DFT results

triclinic Ag₄Hg₃Sn₂Se₉ (silver mercury tin selenide) [#1], gold atom occupying a mercury lattice site (site 1 of 3), 1-in-6 replacement; PBEsol; length of lattice vector a 7.364 angstrom; b 7.374 angstrom; cell length c 10.44 angstrom; avg. dopant–NN distance (4 neighbors) 2.541 angstrom; relative variation of the volume per atom -0.890 %
PbGaBO4 [Pnma], Si substituting for Ga, 1 in 4; mBEEF (remark: doubtful: it includes the strain energy of another functional's geometry); substitution energy E_sub -0.3 eV
trigonal Hf₄ZrSSe₉ [#156], neutral zirconium antisite on the hafnium site (site 2 of 4), 45-atom cell, μi = μi(pure element); r²SCAN+D3(BJ); energy of formation -0.1 eV
HgZn3S4 [P3m1], (11-20) surface, 3.9 Å film; PBEsol; computed lowest direct band-gap energy E_dir 2.355 eV
trigonal Ba₃MnSb₂O₉ [#164]; r2SCAN; DOS within ~0.4 eV of EF 0.099 states/eV per atom; spin polarisation of the electronic states near the Fermi level 83.07 %; highest spin moment of any atom 4.379 μ_B [experiment: Ba3MnSb2O9 (C2/c): ordered moment 4.08 μB (for Mn, 2.3 K, powder neutron diffraction)]
D022 TaAl₃, magnesium atom occupying an aluminum lattice site (site 1 of 2), 1-in-27 replacement; HSE06; DOS within ~0.4 eV of EF 0.158 states/eV per atom
orthorhombic Ni-Co-Cu-Al compound Ni₆Co₃Cu₂Al [#71]; BLYP (remark: doubtful: it includes the strain energy of another functional's geometry); formation enthalpy 0.0 eV per atom
La2Zn3Ag5 [C2]; PET-OMat-S (machine-learned potential); formation enthalpy -0.2 eV per atom
tetragonal Np-Pd-In compound Np₂Pd₂In [#127], (100)-oriented surface, 3.8 Å thick layer; PBEsol+SOC (remark: not the ground state); highest spin moment of any atom 3.721 μ_B; largest absolute orbital contribution to an atom's magnetic moment 3.852 μ_B
hexagonal WMo₃S₄Te₄ [#187], selenium atom occupying a sulfur lattice site (next to 3 Mo), 1-in-16 replacement; HSE06; computed energy of the lowest unoccupied state relative to the highest occupied state 0.000 eV
fluorite-type PtAl₂, zinc atom occupying a platinum lattice site, dopant: Zn, 25%; HSE06; DOS within ~0.4 eV of EF 0.308 states/eV per atom
cubic Cs₂SnHgBr₆ (cesium tin mercury bromide) [#225], neutral vacant cesium site, 40-atom cell, μi = μi(pure element); MS1 (remark: doubtful: it includes the strain energy of another functional's geometry); energy of formation 3.5 eV